Compound & Symmetry & Case & Method & Remark & Result & measured \\
\hline
TaW$_3$Rh$_2$ & No. 65 & - & PBEsol & - & resistivity at 300 K 14.9 μΩ cm & - \\
La2AuGe & Fm-3m & on the lattice of La2ZnGe & PBEsol & - & calculated band gap 0.00 eV & - \\
gallane & No. 71 & - & HSE06+D3(BJ) & doubtful: it includes the strain energy of another functional's geometry & energy of formation 0.32 eV per atom & - \\
Fe3Si & Fm-3m & - & PBEsol & - & net moment 1.18 μB per atom & saturation moment per atom 1.27 μB (D0_3, 6.5 K, bulk, prepared at 800 C) \\
Sr2PdAg & P4/mmm & - & TM & - & energy of formation -0.26 eV per atom & - \\
NaCl-type magnesium selenide & - & under uniaxial strain of -2% in the [111] direction & r²SCAN & - & lattice constant a 5.444 Å; density 4.254 g/cm³; mean distance to the nearest neighbour 2.722 Å; shortest distance from Mg to its first shell of neighbours 2.722 Å; longest distance from Mg to its first shell of neighbours 2.722 Å; mean transverse strain 0.439 % & unstrained MgSe (rock salt, Fm-3m): density 4.2 g/cm³; unstrained MgSe (rock-salt, Fm-3m): a = 5.45 Å (298 K) \\
CdAg & No. 129 & - & vdW-DF3-opt1 & - & volume 18.6 Å³ per atom & CdAg (Pm-3m): volume 18.46 Å³/atom (diffraction) \\
HfSnPtSe$_6$ & No. 146 & under biaxial strain of -1.2% in the (0001) plane & r2SCAN+rVV10 & - & volume 24.6 Å³ per atom & - \\
Mg$_2$GaBiO$_6$ & No. 146 & (10-10) plane strained biaxially by -4.5%, remaining dimensions unchanged & r2SCAN+D4 & - & mean electronic relative permittivity 4.320; long-wavelength refractive index (mean over directions) 2.078 & - \\
Ga$_2$PSb & No. 8 & - & HSE06 & - & mean distance from Sb to its 4 nearest neighbours 2.615 Å & - \\
CaInAlGe2 & P3m1 & - & HSE06 & doubtful: it includes the strain energy of another functional's geometry & energy of formation -0.33 eV per atom & - \\
GeSi2C2Sn & P3m1 & - & PET-OMat-S (machine-learned potential) & - & volume 15.8 Å³ per atom & - \\
In$_2$Ga$_5$As$_7$ & No. 160 & - & MACE-MPA-0+D3(BJ) (machine-learned potential) & - & bulk modulus 65 GPa & - \\
Ge2STe3 & Cm & - & rVV10 & - & energy of formation -0.03 eV per atom & - \\
Na$_2$AuCoO$_4$ & No. 8 & under biaxial strain of -0.75% in the (100) plane & CHGNet 0.3.0+D3(BJ) (machine-learned potential) & doubtful: it relaxed to a cell whose proportions differ from the given one's by over 8% & highest zone-centre vibration of the computed cell 552.1 cm⁻¹; energy relative to the unstrained cell 0.386 meV/atom; mean in-plane stress, positive in tension -0.629 GPa & - \\
NaLiSn$_2$I$_6$ & No. 146 & - & PET-MAD-S 1.6 (machine-learned potential) & without LO-TO splitting & top optical phonon 172 cm⁻¹ & - \\
YRuSi & No. 129 & - & PET-OMat-S (machine-learned potential) & - & elastic constant C44 38.92 GPa; Poisson's ratio (Hill average) 0.268; longitudinal speed of sound in a polycrystal 5.221 km/s; transverse speed of sound in a polycrystal 2.941 km/s; elastic Debye temperature 362.8 K & - \\
Zr3TiS8 & R-3m & at 2 GPa & rVV10 & without LO-TO splitting & top optical phonon 332 cm⁻¹ & - \\
Ga$_2$S$_2$Te & No. 9 & under uniaxial strain of -3% in the [100] direction & PET-MAD-S 1.6 (machine-learned potential) & without LO-TO splitting & top optical phonon 387 cm⁻¹ & - \\
V$_3$Zn$_4$ & No. 191 & - & PET-MAD-S 1.6 (machine-learned potential) & - & energy of formation 0.16 eV per atom & - \\
Cs$_2$HfCl$_4$Br$_2$ & No. 12 & - & PBEsol & - & energy of formation -1.99 eV per atom & - \\
K$_2$PtS$_2$ & No. 71 & under biaxial strain of +2% in the (010) plane & PBEsol & - & volume 24.2 Å³ per atom & unstrained K2PtS2 (Immm): volume 23.82 Å³/atom (diffraction) \\
A15 tungsten & - & under biaxial strain of -0.75% in the (001) plane & HSE06 & - & volume 15.9 Å³ per atom & unstrained W (Pm-3n): volume 16.42 Å³/atom (diffraction) \\
NaAgAlF$_6$ & No. 5 & - & PBEsol & without LO-TO splitting & top optical phonon 598 cm⁻¹ & - \\